DFT results

1. ordered Ga₀.₆₂₅Al₀.₃₇₅N (R3m, No. 160), oxygen substitutional on nitrogen (site 3 of 8), x_O = 12.5%: GAM theoretical maximum gap around the Fermi energy 0.842 eV, theoretical E_LUMO − E_HOMO 0.000 eV
2. HfSn3SSe7 (P3m1): r2SCANh theoretical maximum gap around the Fermi energy 1.323 eV, theoretical E_LUMO − E_HOMO 1.323 eV
3. trigonal Se: HSE06+D3(BJ) theoretical maximum gap around the Fermi energy 1.517 eV, theoretical E_LUMO − E_HOMO 1.517 eV; vs experimental value: band gap 1.74 eV (hexagonal, 300 K)
4. PbTiO3 (P21/m), neutral O vacancy (2-fold site), 30-atom cell: LDA theoretical maximum gap around the Fermi energy 1.559 eV, theoretical E_LUMO − E_HOMO 1.196 eV
5. Ca₂AsI (R3̄m, No. 166): DD-r2SCANH theoretical maximum gap around the Fermi energy 2.778 eV, theoretical E_LUMO − E_HOMO 2.778 eV
6. AlPO₄ (Cmcm, No. 63), germanium substitutional on phosphorus, 1 in every 8 substituted: vdW-DF2 theoretical maximum gap around the Fermi energy 4.867 eV, theoretical E_LUMO − E_HOMO 0.000 eV; vs experimental value: undoped AlPO4 (phase not stated): optical gap 8.1 eV
7. α-GaN, antimony substitutional on gallium, 1 in every 18 substituted: PBEsol (remark: doubtful) theoretical maximum gap around the Fermi energy 1.102 eV; vs experimental value: undoped GaN (2H, P63mc): band gap 3.4 eV
8. Al₂BP₃ (Cm, No. 8), tin substitutional on aluminum (site 1 of 4), 1 in every 24 substituted: PBEsol theoretical maximum gap around the Fermi energy 0.760 eV, theoretical E_LUMO − E_HOMO 0.000 eV
9. ordered HfS₀.₂Se₁.₈ (P3m1, No. 156), neutral selenium vacancy (site 3 of 9), supercell size: 45 atoms: rVV10 theoretical maximum gap around the Fermi energy 0.224 eV, theoretical E_LUMO − E_HOMO 0.000 eV
10. θ-Al2O3 (C2/m), Re substituting for Al (4-fold site), 4.17% Re: PBEsol (remark: doubtful) theoretical maximum gap around the Fermi energy 2.313 eV; vs experimental value: undoped Al2O3 (θ, C2/m): band gap 7.4 eV
11. Sc2InAl3N6 (Pmm2): r2SCAN theoretical maximum gap around the Fermi energy 1.702 eV, theoretical E_LUMO − E_HOMO 1.702 eV
12. Cu2HgSiS2Se2 (C2): r2SCAN theoretical maximum gap around the Fermi energy 0.440 eV, theoretical E_LUMO − E_HOMO 0.440 eV
13. ferroelectric NbLiO₃, gallium substitutional on lithium, 1 in every 8 substituted: HSE06 (remark: doubtful: the moment doesn't fit the electron count, so bands are partly filled on this k-mesh) theoretical maximum gap around the Fermi energy 4.319 eV, theoretical E_LUMO − E_HOMO 0.000 eV, total magnetic moment per cell 0.750 μ_B, highest spin magnetic moment among all atomic sites 0.193 μ_B; vs experimental value: undoped NbLiO3 (R3c): band gap 3.88 eV (UV absorption edge)
14. CsRbLi4As2 (Pmm2), Zn substituting for Li (site 1 of 2), 1 in 16: HSE06 theoretical maximum gap around the Fermi energy 1.016 eV, theoretical E_LUMO − E_HOMO 0.000 eV
15. MgGeAs2 (I-42d), Se substituting for Mg, 1 in 10: HISS theoretical maximum gap around the Fermi energy 1.662 eV, theoretical E_LUMO − E_HOMO 1.662 eV
16. Sb₂S₃ (P1̄, No. 2), silicon substitutional on antimony (site 3 of 4), 1 in every 16 substituted: HSE06+D3(BJ) theoretical maximum gap around the Fermi energy 1.706 eV, theoretical E_LUMO − E_HOMO 1.706 eV, total magnetic moment per cell 1 μ_B, highest spin magnetic moment among all atomic sites 0.249 μ_B; vs experimental value: undoped Sb2S3 (stibnite, Pnma): band gap 1.72 eV
17. alpha-quartz SiO₂ (P3₂21, No. 154), sodium substitutional on silicon, x_Na = 11.1%: GW (G0W0 from r2SCAN) (remark: doubtful: the cells may differ in a second way, such as a distortion that only some of them made, so their differences needn't come from the stated change) theoretical maximum gap around the Fermi energy 4.331 eV, theoretical E_LUMO − E_HOMO 4.331 eV; vs experimental value: undoped SiO2 (quartz, P3121): band gap 9.0 eV (approximate)
18. TiSi₆C₇ (Imm2, No. 44), germanium substitutional on silicon (site 1 of 3), x_Ge = 3.33%: HISS (remark: doubtful: the cell isn't fully relaxed) theoretical maximum gap around the Fermi energy 2.375 eV, theoretical E_LUMO − E_HOMO 2.375 eV